Within revPBE, CsCeCdSe3 (Cmcm) is found to have a cell parameter a of 4.504 Å, a unit-cell edge length b of 16.759 Å and a lattice constant c of 11.699 Å. Measurements on CsCeCdSe3 (Cmcm) find a = 4.388, b = 15.758, c = 11.424 Å (153 K, diffraction, on the paper's own axes). Within DFT-PBEsol, siderite (CFeO3) (R-3c) is found to have a cell parameter a of 4.658 Å and a lattice constant c of 15.009 Å. Experiment gives it a = 4.69, c = 15.3 Å (siderite). C2CeNi (Amm2) was studied in vdW-DF-cx, where its cell parameter a equals 3.773 Å, its unit-cell edge length b equals 4.510 Å and its lattice constant c equals 5.956 Å. In experiments on C2CeNi (Amm2), a = 3.874, b = 4.546, c = 6.159 Å (orthorhombic Amm2, 293 K, single crystal XRD, on the paper's own axes). Within HSE06+D3, triphylite (FeLiO4P) (remark: D3 may have made this false) is found to have a cell parameter a of 10.214 Å, a unit-cell edge length b of 5.956 Å and a lattice constant c of 4.642 Å. As measured, it has a = 10.336, b = 6.006, c = 4.693 Å (293 K, diffraction, on the paper's own axes).